crystal; space group; system; method; remark; maximum zone-center phonon frequency (no LO-TO splitting) [cm^-1]; observed
AgNi2VS4; P-42m; -; MACE-MPA-0 (machine-learned potential); without LO-TO splitting; 367; -
intermetallic Mg₃Au₂In; P4/mmm, tetragonal; -; MACE-MPA-0 (machine-learned potential); without LO-TO splitting; 244; -
ZrRhPtPd; Pmmm; -; MACE-MPA-0 (machine-learned potential); without LO-TO splitting; 196; -
Ba₂FeTaO₆ (barium iron tantalum oxide); Fm3̄m, cubic; -; PET-OMat-S (machine-learned potential); "not the ground state; without LO-TO splitting"; 732; -
IrRh2Zn; I-4m2; -; PBEsol; without LO-TO splitting; 252; -
NaCuC₂ (sodium copper carbide); P4/mmm, tetragonal; uniaxial strain ∥ [100]: +1%; r2SCAN; without LO-TO splitting; 2000; -
Al2 As3 Ga3 P2; Cm, monoclinic; [001]–[010] shear strain: +1.5%; HSE06; without LO-TO splitting; 435; -
C1 Cd1 N2; R3̄m, rhombohedral; -0.5% isotropic strain within the (0001) plane; r2SCAN; without LO-TO splitting; 2047; -
MgBeGe2As4; I-4; -; r2SCAN; without LO-TO splitting; 475; -
Mg₅CdO₆ (magnesium cadmium oxide); Amm2, orthorhombic; -; PBEsol; without LO-TO splitting; 630; -
As4 Ge1 Hg2 Si1; I4̄, tetragonal; ε = +2% along [001], all other strain components zero; SOGGA; without LO-TO splitting; 359; -
B2CTe; I-42d; -; r2SCAN; without LO-TO splitting; 860; -
C40 VSi₂; P6₂22, hexagonal; -; PBEsol; without LO-TO splitting; 427; -
BaCu2As2; P4/nmm; +1.2% shear strain between [001] and [100]; PBEsol; without LO-TO splitting; 198; -
TiRhCuGa; F-43m; +1.2% biaxial strain in the (111) plane; PBEsol; without LO-TO splitting; 240; -
CsCu₂BiCl₆ (cesium copper bismuth chloride); R3̄, rhombohedral; uniaxial strain ∥ [0001]: -1%; PBEsol; without LO-TO splitting; 279; -
intermetallic AuCu; I4₁/amd, tetragonal; -; PET-MAD-S 1.6 (machine-learned potential); without LO-TO splitting; 164; -
LiMgH3; R3c; +0.75% shear strain between [11-20] and [1-100]; PBEsol; without LO-TO splitting; 1374; -
SnSi₅ (tin silicide); I4̄m2, tetragonal; uniaxial strain ∥ [110]: +2.4%; PBEsol; without LO-TO splitting; 465; -
Eu1 I1 O4 Sc2; P4/mmm, tetragonal; -; MACE-MPA-0 (machine-learned potential); without LO-TO splitting; 487; -
Ru2Co3Ag; P4/mmm; -; HSE06; "doubtful: it relaxed to a cell whose proportions differ from the given one's by over 8%; without LO-TO splitting"; 257; -
CsZn2BO3Cl2; R32; -; SevenNet-0 (machine-learned potential); without LO-TO splitting; 1207; -
Y₂Se₃ (yttrium selenide); C2/m, monoclinic; +3% biaxial strain parallel to (001), zero out-of-plane strain; PBEsol; without LO-TO splitting; 211; -
Be1 C1 N2; I4̄m2, tetragonal; at p = 5 GPa; r2SCAN; without LO-TO splitting; 2217; -
SrAl₂P₂ (strontium aluminum phosphide); R3̄m, rhombohedral; -; HSE06; without LO-TO splitting; 449; -
CsLiSO4; F-43m; -; PBEsol; without LO-TO splitting; 1108; -
intermetallic MgAg₂Cu; I4/mmm, tetragonal; -; HSE06; without LO-TO splitting; 250; -
Cs₂ZnO₂ (cesium zinc oxide); Ibam, orthorhombic; -; r2SCAN; without LO-TO splitting; 469; -
intermetallic LaIrSn₃; I4mm, tetragonal; -; PET-OMAD-S (machine-learned potential); without LO-TO splitting; 223; -
intermetallic Ta₃Mn; Cmmm, orthorhombic; in the W₃Mn lattice; r2SCAN; without LO-TO splitting; 274; -
O8 Pb1 Si2 Sn1; P2/m, monoclinic; -; PET-OMAD-S+D3(BJ) (machine-learned potential); without LO-TO splitting; 885; -
1T-NbTe2; P-3m1; -0.5% uniaxial strain along [1-100]; HSE06+D3(BJ); without LO-TO splitting; 283; unstrained NbTe2 (monoclinic distorted 1T, C2/m): highest zone-centre phonon 254.1 cm⁻¹ (Raman spectroscopy)